Within r²SCAN, Bi2Cu4InNi5 (space group Cm) is found to have a cell volume per atom of 14 Å^3/atom.
Within RS-DDH, AlCsO8Se2 (space group P-3m1) (at 8 GPa) is found to have an onset energy of strong light absorption (abs. coeff. 10/μm) of 8.379 eV, a reflectance R at λ = 589 nm of 5.377 %, a real refractive index (589 nm) of 1.604, an imaginary refractive index (589 nm) of 0.000, a real refractive index (193 nm) of 1.729 and an imaginary refractive index (193 nm) of 0.000.
C2H6N10O2 (space group P-1) was studied in HSE06+D3, where its cell volume per atom equals 9 Å^3/atom. In the lab, it shows a volume of 8.73 Å³/atom (153 K, diffraction).
C3HfTiW2 (space group Cm) was studied in r²SCAN, where its ΔHf equals -0.6 eV per atom.
SSb4Sc5 (space group I4/mmm) was studied in GGA-PBEsol, where its density of states N(E) averaged over approximately EF ± 0.2 eV equals 0.275 states/eV per atom, its shear modulus (VRH average) equals 41.46 GPa, its polycrystalline Young's modulus (Hill) equals 105.1 GPa, its C11 equals 123.1 GPa, its C12 equals 73.47 GPa and its C13 equals 25.62 GPa.
AgPt2Sc3 (space group P4/mmm) was studied in r²SCAN, where its ρ equals 9.461 g/cc, its mean nearest-neighbour distance equals 2.857 Å, its unit-cell edge length a equals 3.324 Å, its c equals 10.05 Å and its average distance from the Pt site to its 8 nearest neighbors equals 2.843 Å.
BaMnO2 (space group P3_121) was studied in SevenNet-0 (machine-learned potential), where its B0 equals 66 GPa.
BeHg3S2Te2 (space group R3m) was studied in r²SCAN (remark: without LO-TO splitting), where its ω_max(Γ) equals 582 cm-1.
Al2Co3 (space group P4/mmm) (ε_biax = +0.5% in the (001) plane) was studied in PBEsol+DMFT, where its largest persistent d-electron local moment in the paramagnet equals 1.519 μ_B, its max. d-shell μ_inst equals 1.841 μ_B and its effective mass enhancement equals 2.866.
Within PBE0, GdBi2O4Cl (space group P4/mmm) is found to have a calculated energy band gap of 3.0 eV. Experiment gives it a band gap of 2.34 eV (powder, diffuse reflectance).
BaMgO8SSe (space group R3) (at 2.5 GPa) was studied in GGA-PBEsol, where its calculated energy band gap equals 4.1 eV.
Ir3Mn4PtRh4Si4 (space group P-43m) was studied in HSE (remark: doubtful: it includes the strain energy of another functional's geometry), where its ΔHf equals -0.8 eV per atom.
Within r²SCAN, RbSc5Te8 (space group C2/m) (-1% uniaxial strain parallel to [100]) is found to have a strain energy of 0.507 meV per atom and a uniaxial stress (tension positive) of -0.468 GPa.
Within PET-OMAD-S (machine-learned potential), Au2In2Sb (space group P3m1) (at 2 GPa) is found to have a cell volume per atom of 23 Å^3/atom.
Within r²SCAN, AlTi2 (space group Cmcm) is found to have a ΔHf of -0.3 eV per atom.
Al5CuNi2 (space group Imm2) was studied in GGA-PBEsol, where its cell volume per atom equals 13 Å^3/atom.